Calculated properties

SrBi₂Se₄ (space group Imma) by r2SCAN+rVV10 => heat of formation -0.94 eV/atom
Ca₇GeTe₈F₄₈ (space group R3m) by r2SCAN0 => heat of formation -2.83 eV/atom
Hf₂V₆O₁₉ (space group I4/m) by HSE06 => calculated energy gap 2.99 eV
ordered Ba₀.₇₅Sr₂.₂₅BiBr₃ (space group C2) by HSE06 => calculated energy gap 1.95 eV
orthorhombic perovskite strontium hafnate (space group Pnma) by r²SCAN => r2SCAN full-QHA average linear CTE at 300 K 8.1 ppm/K, degree of cancellation of the positive thermal expansivity contribution by negative-γ phonon modes at T = 300 K (r2SCAN meta-GGA) 0.00 % [expt.: linear thermal expansion coefficient = 11.3 10⁻⁶/K (perovskite, polycrystal, 300 to 1200 K)]
HfGa₃₁Sb₃₂ (space group P-43m) by r2SCAN+rVV10 => heat of formation -0.18 eV/atom
δ-MoN (space group P63mc) by r²SCAN => volume 10.0 Å^3/atom [expt.: volume = 10.01 Å³/atom (diffraction)]
Sr₂PaN₃ (space group C2/m), neutral N vacancy, in the nitrogen-rich limit by r²SCAN => E_form 3.62 eV
Sc₃V₁₁C₁₂ (space group P-1) by r²SCAN => heat of formation -0.63 eV/atom
SiTe₂ (silicon ditelluride) (space group P2₁/c) by r2SCAN+rVV10 => volume 35.5 Å^3/atom
Al2GeSe (space group R-3m), (0001) surface by r²SCAN => vacuum work function 5.20 eV
Sr4Ce4O11(O2) (space group Pm) by r²SCAN => energy gain upon hole self-trapping 0.90 eV, self-trapped hole (STH) level above Ev 1.99 eV
MgGaI3 (space group Pnma) by r²SCAN => calculated energy gap 2.96 eV
Hf2NiGe2PS (space group P-3m1) by r²SCAN => calculated density 7.87 g/cc, energy relative to competing phases 212 meV/atom, E_coh 5.30 eV/atom, N(EF) 0.58 per eV per atom
MgNiO₂ (space group P4/m) by HSE06 => net spin moment 0.00 μ_B/atom
Sc2Ga4O9 (space group C2/m), carriers: electrons by HSE06 with spin-orbit coupling where it matters => conduction-band effective mass 0.42 m_e
Sr₃LuHfO₅N (010) surface (space group Cc) by r²SCAN => surface energy γ 1.03 J/m²
Zn₃Sn₃Sb₆O₁₆ (space group Pccm) by r²SCAN => volume 15.8 Å^3/atom
Co2AlP (space group P4/mmm), (001) surface, slab: large by BEEF-vdW, on RPBE's structures => COOH adsorption energy (BEEF-vdW) -0.41 eV, HCOO adsorption energy (BEEF-vdW) -0.64 eV, COOH adsorption energy minus HCOO adsorption energy using the BEEF-vdW functional 0.23 eV
Li₂CdSiSe₄ (space group P-42₁m), Ag atom occupying a Cd lattice site by the study of a defect (r2SCAN, against HSE06's band edges, with one trapped carrier's self-interaction removed) => energy of formation of the defect with the Fermi energy at the gap centre, in the growth limit that favours it -0.16 eV
Bi31TcAs16S31Cl (space group Pm) by r2SCAN+rVV10 => calculated density 7.15 g/cc, energy relative to competing phases 46 meV/atom, E_coh 3.18 eV/atom, N(EF) 0.00 per eV per atom
LiBiSe₂ (space group C2/c) by r2SCAN+rVV10 => heat of formation -0.82 eV/atom
ZnB₂O₄ (zinc metaborate) (space group I-4) by r²SCAN => optical dielectric constant calculated with r2SCAN 3.16
SeO₂ (selenium(IV) oxide) (space group P2₁) by r2SCAN+rVV10 => heat of formation -0.71 eV/atom [expt.: SeO2 (P42/mbc): formation enthalpy = -236.1 kJ/mol, or -0.8157 eV/atom (298 K)]
Sm₁₈Si₄As₁₇ (space group P-3m1) by r²SCAN => calculated density 6.81 g/cc, energy relative to competing phases 28 meV/atom, N(EF) 0.12 per eV per atom
Ba₄Cu₃O₇ (space group P4₂/mmc) by r2SCAN+U => calculated density 5.90 g/cc, energy relative to competing phases 72 meV/atom
AlRuO₄ (11-1) surface (space group P2₁/c) by r²SCAN => ionization energy 6.94 eV
Ba4Y3F17 (space group R-3) by HSE06 => calculated energy gap 8.59 eV
AgAl₅S₈ (space group Pmma) by HSE06 => calculated Eg (direct) 2.58 eV, calculated fundamental gap including spin–orbit effects 2.48 eV
LaAgTe2 (space group R-3m) by HSE06 => calculated Eg (direct) 2.69 eV, calculated fundamental gap including spin–orbit effects 1.92 eV
HfGeTe (space group P4/nmm) by r²SCAN => modulus of rigidity 33 GPa, E-modulus 78 GPa
EuBi₁₁O₁₁(SO₃)₆F (100) surface (space group P1) by r²SCAN => surface energy γ 0.38 J/m²